Crystal  Symmetry  Case  Method  Remark  Result  expt.
NbCr5B3  Pmma  -  GGA-PBE  -  net spin moment 0.00 μB/atom  -
LaZrNO$_{2}$  Pmma, No. 51  pressurized to 2.5 GPa  r²SCAN  -  calculated direct band gap 1.747 eV  LaZrNO2 (Pnma) at ambient pressure: band gap 2.8 eV
BN  P-6m2  +4.5% biaxial strain in the (0001) plane  r2SCAN+rVV10  -  lattice constant a 2.615 angstrom; lattice constant c 6.457 angstrom; mass density 2.156 g cm⁻³; avg. NN distance r$_{NN}$ 1.510 angstrom; shortest N nearest-neighbour distance 1.510 angstrom; longest N–neighbour distance in the first coordination sphere 1.510 angstrom  unstrained BN (phase not stated): density 2.27 g/cm³ (theoretical full density, non-cubic form); unstrained BN (α, hexagonal, P-6m2): a = 2.504, c = 6.661 Å
ZrMoO$_{5}$  Pm, No. 6  -  GGA-PBEsol  doubtful  relative permittivity ε$_{r}$ (electronic contribution, averaged over directions) 6.323; long-wavelength index of refraction (isotropic average) 2.515  -
ZrMoSe$_{4}$  P-6m2, No. 187  in the ZrMoS$_{4}$ lattice  DFT-LDA  -  density of states within about 0.2 eV of the Fermi energy 0.295 states/eV per atom  -
TiAl3C3  P63/mmc  -1% biaxial strain in the (0001) plane  GGA-PBE  -  calculated electronic band gap 0.00 eV  -
Al$_{4}$NAs$_{2}$Sb  Pmm2, No. 25  -  r²SCAN  -  mass density 4.050 g cm⁻³; avg. NN distance r$_{NN}$ 2.310 angstrom; lattice constant a 3.871 angstrom; unit cell dimension b 3.895 angstrom; lattice constant c 10.70 angstrom; average distance from the Al site to its first coordination shell 2.334 angstrom  -
Pb$_{2}$ZrSnO$_{6}$  P4mm, No. 99  -  MACE-MPA-0 (machine-learned potential)  -  atomic volume 14.8 A^3/atom  -
ScPb2NbO6  Pmm2  -  GGA-PBEsol  doubtful  directionally averaged hole effective mass (harmonic mean) 0.547 m₀  -
AlB$_{7}$As$_{8}$  Pmm2, No. 25  -  rev-vdW-DF2  -  conduction-band effective mass 0.32 m₀  -
W3MoS2Te6  Pm  -1.2% uniaxial strain along [100]  rev-vdW-DF2  -  density of states within about 0.4 eV of the Fermi energy 0.294 states/eV per atom; strain energy 1.289 meV per atom; uniaxial stress (tension positive) -1.633 GPa  -
InS  Pnnm, No. 58  -  rSCAN  -  calculated direct band gap 2.098 eV  smallest direct gap 2.58 eV (orthorhombic, single crystal, 10 K, optical absorption)
Sc2PtPdBi2  R3m  -  GGA-PBE  -  lowest zone-center optical phonon frequency (negative if imaginary) 59.84 cm^-1  -
GaAlSb2  C2/m  -  GGA-PBE  -  transverse wave speed c$_{T}$ in a polycrystalline solid 2.188 km s⁻¹; θ$_{D}$^el 251.7 K  -
In3GaAl2N6  P3m1  -1.2% biaxial strain in the (11-20) plane  GGA-PBEsol  -  lattice constant a 3.303 angstrom; lattice constant c 16.19 angstrom; mass density 5.928 g cm⁻³; avg. NN distance r$_{NN}$ 1.966 angstrom; shortest Ga nearest-neighbour distance 1.911 angstrom; longest Ga–neighbour distance in the first coordination sphere 2.009 angstrom  -
FeTaS$_{2}$Se$_{2}$  P-6m2, No. 187  -  LAK  -  density of states within about 0.2 eV of the Fermi energy 0.653 states/eV per atom; spin polarization near the Fermi level -7.83 %; largest atomic spin magnetic moment 2.813 μ_B  -
Ba$_{2}$CuO$_{2}$Te  P4/mmm, No. 123  -  GGA-PBEsol  -  density of states within about 0.2 eV of the Fermi energy 0.401 states/eV per atom  -
GeSi$_{3}$  P-4m2, No. 115  (100) in-plane biaxial strain of +3%  MACE-MPA-0 (machine-learned potential)  -  lowest zone-center optical phonon frequency (negative if imaginary) 138.8 cm^-1  -
B2 NiZn  -  -  LAK  -  atomic volume 12.3 A^3/atom  volume 12.30 Å³/atom (diffraction)
SnMgO2  -  sheet, +3% uniaxial strain along a shortest lattice vector, other dimensions held  PBE+D3  -  strain energy 5.889 meV per atom; σ$_{2D}$ (uniaxial, tensile positive) 1.546 N/m  -
GaAlP$_{2}$  Cm, No. 8  ordered Cm structure with 44% unlike-atom pairs  GGA-PBEsol  -  atomic volume 20.3 A^3/atom  -
WN$_{2}$  P-6m2, No. 187  ε = +2% along [1-100], all other strain components zero  r²SCAN  -  total (electronic + ionic) dielectric constant 13.5  -
VNiCu  Imm2  -3% uniaxial strain along [001]  GGA-PBEsol  -  longest Ni–neighbour distance in the first coordination sphere 2.547 angstrom; mean transverse strain ε$_{trans}$ 0.832 %  -
HfPt$_{2}$SSe$_{5}$  -  isolated sheet  GGA-PBE  doubtful  EA 4.74 eV  -